Calculated properties

[r2SCAN] CaMnS2 (space group P4/nmm): computed bandgap energy = 0.73 eV
[r²SCAN+U] K2Ti2F9 (space group P1): cell volume per atom = 15.8 A^3/atom
[HSE06] bunsenite (NiO): net magnetic moment μ = 0.00 Bohr magnetons per atom
[r2SCAN] CaEu2Cl2F4 (space group I4/mmm): cell volume per atom = 17.3 A^3/atom
[r²SCAN+rVV10] MnPdGa (space group P63/mmc): highest magnetic moment on any atom = 3.99 Bohr magnetons, Js = 1.07 T, magnitude of the spin polarization at the Fermi level = 1 %, energy gain of the FM state over the most stable alternative spin configuration = 44 meV per magnetic atom
[HSE06] NaTl3F6 (space group Fm-3m): computed bandgap energy = 4.87 eV
[HSEsol] TlTaSe3 (space group P63mc): crystallographic density Dx = 7.77 g cm⁻³
[r²SCAN+D4] (SCl3)(BF4) (space group P-1): crystallographic density Dx = 2.33 g cm⁻³, energy relative to competing phases = -33 meV atom⁻¹
[r²SCAN+rVV10] CuTaS3 (space group Pnma): cell volume per atom = 19.4 A^3/atom; vs lab value: volume = 19.80 Å³/atom (diffraction)
[r2SCAN] Mn3Co4Rh2Ge3 (space group P-3m1): highest magnetic moment on any atom = 3.40 Bohr magnetons, Js = 1.19 T, magnitude of the spin polarization at the Fermi level = 69 %, energy gain of the FM state over the most stable alternative spin configuration = 65 meV per magnetic atom
[PBE0] Na(ClO4)He4 (space group F-43m): cell volume per atom = 15.9 A^3/atom
[r²SCAN+D4] YAlCO (space group P63mc): cell volume per atom = 13.3 A^3/atom
[r2SCAN] LuAlF6 (space group Fm-3m): crystallographic density Dx = 4.32 g cm⁻³, energy relative to competing phases = 31 meV atom⁻¹, cohesion energy = 5.75 eV/atom
[HSE06] ordered CsIn0.5Al0.5H3 (space group Fm-3m): computed lowest direct bandgap = 2.01 eV
[r²SCAN+rVV10] BAsO3 (space group R3): cell volume per atom = 13.3 A^3/atom
[HSE06 with spin-orbit coupling] Zn2AlAsTe2 (space group P3m1): computed bandgap energy = 1.45 eV
[HSE06+D3] ordered MgTe0.5Se0.5 (space group R32): net magnetic moment μ = 0.00 Bohr magnetons per atom
[HSE06] RbPrO2 (space group Cmcm) (remark: 4f levels left out): computed lowest direct bandgap = 4.15 eV
[r2SCAN] ZrCo5 (space group F-43m): cell volume per atom = 12.6 A^3/atom
[PBE] LuRuB2 (space group Pnma): crystallographic density Dx = 10.30 g cm⁻³, energy relative to competing phases = -15 meV atom⁻¹, cohesion energy = 6.50 eV/atom, N(EF) = 0.64 per eV per atom
[r²SCAN+rVV10] GdIrSn (space group P-62m): compression modulus = 131 GPa
[r²SCAN+rVV10] BaPb2(PF6)F5 (space group Cmmm): net magnetic moment μ = 0.00 Bohr magnetons per atom
[r2SCAN] W2FeCoSi2 (space group Ama2), treated as non-magnetic: compression modulus = 306 GPa
[r2SCAN] LiBPO4F (space group Cc): cell volume per atom = 10.7 A^3/atom